DFT results

## PbGeSi (P-3m1, no. 164), (0001) in-plane biaxial strain of +1.2%
mTASK results
calculated band-gap energy: 0.00 eV

## TiZr2S5Se (Cm, no. 8), (001) in-plane biaxial strain of -2.25%
PBE0 results
calculated band-gap energy: 1.65 eV

## Pd5AuIn4 (P4/mmm, no. 123), under biaxial strain of +3% in the (100) plane, other dimensions fixed
MS-B86bl results
calculated band-gap energy: 0.00 eV

## Zr2Si (I4/mcm, no. 140), ε = +1.5% along [001], all other strain components zero
optB88-vdW results
calculated band-gap energy: 0.00 eV
measured: unstrained Zr2Si (tetragonal, I4/mcm): band gap = 0 eV (metallic, no gap)

## UPd2Pb2 (I4/mmm, no. 139)
DFT-LDA results
calculated band-gap energy: 0.00 eV

## Pb2ZrO2Se2 (I4/mmm, no. 139), [110] axis strained uniaxially by +3%
r2SCAN+SOC results
calculated band-gap energy: 1.28 eV

## Ta2Ir5RuSi4 (I4/mmm)
LDA (VWN) results
calculated band-gap energy: 0.00 eV

## C8H10N14O4 (P-1), +2% biaxial strain in the (001) plane
PBEsol0 results
calculated band-gap energy: 3.88 eV

## CuPN2 (I-42d), +1.6% biaxial strain in the (100) plane
DD-PBE0 results
calculated band-gap energy: 3.22 eV

## HfMnCoPt (Pmmm, no. 47)
WC results
calculated band-gap energy: 0.00 eV

## MgLa2CoAu (P4/mmm)
mBEEF results
calculated band-gap energy: 0.00 eV

## Ga2SeTe2 (Imm2, no. 44), ε = +2.25% along [100], all other strain components zero
GGA-PBEsol results
calculated band-gap energy: 0.92 eV
measured: unstrained Ga2SeTe2 (defect zincblende with ordered vacancy planes, F-43m): band gap = 1.22 eV (optical transmission and reflectance)

## As2S2Te (R3m)
HSE06+D3(BJ) results
calculated band-gap energy: 1.17 eV

## Y3CuSe6 (P-1, no. 2)
DFT-LDA results
calculated band-gap energy: 0.00 eV

## ordered In0.6Ga0.4As0.6Sb0.4 (Imm2, no. 44)
TM results
calculated band-gap energy: 0.00 eV

## InNiF6 (R-3, no. 148), NM calculation
r²SCAN results
calculated band-gap energy: 0.00 eV